Computed values

formula; space group; case; functional; remark; highest zone-center phonon [cm⁻¹]; experiment
Fe5Pt4Co; P4/mmm; -; PET-OMat-S (machine-learned potential); without LO-TO splitting; 250; -
C5Cl2BrI2N; P21/c; -; r2SCAN+D3(BJ); without LO-TO splitting; 1505; -
Rh2Pt7; Fmmm; -; PET-OMat-S (machine-learned potential); without LO-TO splitting; 181; -
HfVMoGa4; I-4m2; -; PET-OMAD-S (machine-learned potential); without LO-TO splitting; 292; -
Ta5Rh4Co; P4/mmm; -; PET-OMat-S (machine-learned potential); without LO-TO splitting; 182; -
GdSc2ZnN; P4/mmm; -; MACE-MPA-0 (machine-learned potential); without LO-TO splitting; 385; -
Ca2Rh; Pnma; -; DFT (PBEsol); without LO-TO splitting; 229; -
CaFeC; P4/nmm; -; PET-OMat-S (machine-learned potential); without LO-TO splitting; 580; -
HfMnIrRh; F-43m; -; SOGGA11; without LO-TO splitting; 198; -
α-niobium dioxide; I41/a; sheared by +2.4% between the [001] and [110] axes; MACE-MPA-0 (machine-learned potential); without LO-TO splitting; 627; -
zirconium silicon sulfide; P4/nmm; under biaxial strain of -3% in the (110) plane, other dimensions fixed; r2SCAN meta-GGA; without LO-TO splitting; 416; unstrained ZrSiS (tetragonal PbFCl-type, P4/nmm): highest zone-centre phonon 347 cm⁻¹ (single crystal, 300 K, Raman spectroscopy)
V2Si; I4/mmm; -; PET-OMat-S (machine-learned potential); without LO-TO splitting; 373; -
Au2PSe; R-3m; -; PET-MAD-S 1.6 (machine-learned potential); without LO-TO splitting; 239; -
Sr3Hg2P4; C2/m; -; PET-MAD-S 1.6 (machine-learned potential); without LO-TO splitting; 402; -
LiIr2CuO6; R3; -; MACE-MPA-0 (machine-learned potential); without LO-TO splitting; 576; -
InAlO3; R3c; -; r2SCAN meta-GGA; without LO-TO splitting; 698; -
NbPt6Zn; P4/mmm; -; SevenNet-0 (machine-learned potential); without LO-TO splitting; 144; -
Ti6RuPd; Pm-3; -; DFT-LDA; without LO-TO splitting; 304; -
LaPd4Si; Cmmm; -; MACE-MPA-0 (machine-learned potential); without LO-TO splitting; 262; -
ordered Cu2HgSi0.5Ge0.5S4; Amm2; -; SevenNet-l3i5 (machine-learned potential); without LO-TO splitting; 477; -
ZrSn2O6; P-31m; -; rigid-ion Morse (force field); without LO-TO splitting; 818; -
W2GaC; P63/mmc; -; SevenNet-0 (machine-learned potential); without LO-TO splitting; 613; -
VRuCu2; P4/mmm; -; PET-OMat-S (machine-learned potential); without LO-TO splitting; 253; -
ordered GeS0.5Te0.5; R3m; -; MACE-MPA-0 (machine-learned potential); without LO-TO splitting; 208; -
Hf4Si2CO; P-3m1; -; SevenNet-0 (machine-learned potential); "doubtful: it relaxed to a cell whose proportions differ from the given one's by over 8%; without LO-TO splitting"; 481; -
Ag5Al2; I4/mmm; -; HSE06 hybrid DFT; without LO-TO splitting; 221; -
InB4P4Sb; R3m; -; PET-OMAD-S (machine-learned potential); without LO-TO splitting; 811; -
FePt2Ga; I4/mmm; -; PET-OMat-S (machine-learned potential); without LO-TO splitting; 202; -
La4VP2Se; P2/m; -; DFT (PBEsol); "not the ground state; without LO-TO splitting"; 256; -
CoFe2Zn; P4mm; -; DFT (PBEsol); without LO-TO splitting; 291; -
Ba3In2Bi4; C2/m; -; PET-OMAD-S (machine-learned potential); without LO-TO splitting; 126; -
ThRhP; F-43m; -; MACE-MPA-0 (machine-learned potential); without LO-TO splitting; 172; -